Computed values

PBE gives BaUN$_2$ in #194 a volume of 18 Å³/atom.
r2SCAN+rVV10 gives RbTl4Cl5 in P4/m a net moment of 0.0 μB/atom.
r2SCAN+rVV10 predicts that Mg(HF$_2$)$_2$ in #125 has a computed excess of a free layer's least direct gap over its band gap of 0.06 eV, a depth of a free layer's highest filled level below the vacuum's of 10.16 eV, a step in the vacuum level across a free layer of 0.00 eV, a computed excess of a free layer's band gap over the crystal's of 0.44 eV and a net moment of a free layer of 0 μB per nm².
r2SCAN gives Lu$_2$W$_3$O$_{12}$ in #155 a net moment of 0.0 μB/atom.
r2SCAN+rVV10 gives AuF$_3$ in #140 an energy of formation of -1.0 eV/atom. Experiment gives AuF3 (P6122) a formation enthalpy of -363.6 kJ/mol, or -0.9421 eV/atom (single crystal, 298 K).
r2SCAN+rVV10 gives LaBi$_2$Te$_2$F$_2$ in #166 a volume of 26 Å³/atom.
r2SCAN+rVV10 predicts that GeNBr in #4 has a net moment of 0.0 μB/atom.
PBE predicts that Mn$_3$Sn in #194 has a density of 8.20 g/cm³, an energy above competing phases of 133 meV/atom, a cohesive energy of 3.59 eV/atom and a states at Fermi level of 0.27 per eV per atom.
PET-OMat, on slabs that it relaxed and DFT didn't gives NaCu2P in Cmcm a mean surface energy of the equilibrium shape, from slabs that a learned potential alone relaxed of 0.41 J/m², a share of the equilibrium shape on its main form of face, from slabs that a learned potential alone relaxed of 53 %, a flatness of the equilibrium shape, from slabs that a learned potential alone relaxed of 2.14, an elongation of the equilibrium shape, from slabs that a learned potential alone relaxed of 1.11 and a sphericity of the equilibrium shape, from slabs that a learned potential alone relaxed of 0.79.
r2SCAN+rVV10 gives BaPb$_2$(PF$_6$)F$_5$ in #2 a net moment of 0.0 μB/atom.
PBE0 predicts that delta-AlO(OH) in #31 has a volume of 7 Å³/atom. Experiment gives AlO(OH) (Pmn21) a volume of 7.05 Å³/atom (diffraction).
PBEsol, harmonic predicts that AgBiSnSe3 in P3m1 (element: Ag) has a root-mean-square displacement of Ag along one axis at 298 K by PBEsol of 0.136 Å.